Simulation summary

[HSE06] orthorhombic ordered In0.2Ga0.4Al0.4P (Imm2): theoretical band gap Eg = 2.2 eV
[r2SCAN+rVV10] yttrium zirconate pyrochlore, biaxial ε∥ = -0.8%, (001) plane: theoretical band gap Eg = 3.3 eV
[LDA] orthorhombic YNiC2 (Amm2), biaxial ε∥ = -2%, (001) plane: theoretical band gap Eg = 0.0 eV
[PBEsol] GaB2P3 (Cmc21), +1.2% biaxial strain in the (100) plane: theoretical band gap Eg = 0.0 eV
[LDA] orthorhombic BaPbZrHfO6 (Pmmm): theoretical band gap Eg = 3.4 eV
[GW (G₀W₀@PBE)] trigonal AlBN2 (P3m1), at 8 GPa: theoretical band gap Eg = 5.5 eV
[HSE06@PBE] rhombohedral ordered InAl0.5Ga0.5O3 (R3): theoretical band gap Eg = 3.8 eV
[r2SCAN] hexagonal ordered W0.5Mo0.5SSe (P-6m2): theoretical band gap Eg = 0.9 eV [experimental value: W0.5Mo0.5SSe (alloy, P63/mmc): optical gap = 1.74 eV (nanostructure, UV-Vis absorbance)]
[HSE06@PBE] orthorhombic CdZnSnO4 (Imma), uniaxial [100] strain of -3%: theoretical band gap Eg = 2.1 eV
[PBEsol] monoclinic Ga4Al2P5Sb (Cm), biaxial ε∥ = -0.8%, (010) plane: theoretical band gap Eg = 0.7 eV
[GW (G₀W₀@PBEsol)] quartz-type beryllium fluoride (P3121): theoretical band gap Eg = 12.8 eV
[HSE03] monoclinic Hf3Si3As8 (C2): theoretical band gap Eg = 0.0 eV